Cd5HgS4Se2 (P3m1) / PET-OMAD-S+D3(BJ) (machine-learned potential) / isotropic shear modulus μ (Hill approximation): 14.04 GPa / polycrystalline Young's modulus (Hill): 39.14 GPa / elastic modulus C11: 81.11 GPa / elastic modulus C12: 55.97 GPa / elastic modulus C13: 45.98 GPa / elastic modulus C33: 94.73 GPa
Sr-Sn compound SrSn (#63) / DFT (PBEsol) / volume per atom: 33.6 Å³/atom [experiment: volume = 33.92 Å³/atom (diffraction)]
Ca-Hf-Ni compound CaHfNi2 (#123) / HSE06 hybrid DFT (remark: without LO-TO splitting) / highest optical phonon frequency at Γ: 193 cm^-1
Cd4Zn3S6Se (R3m), at 1 GPa / r2SCAN meta-GGA (remark: without LO-TO splitting) / highest optical phonon frequency at Γ: 341 cm^-1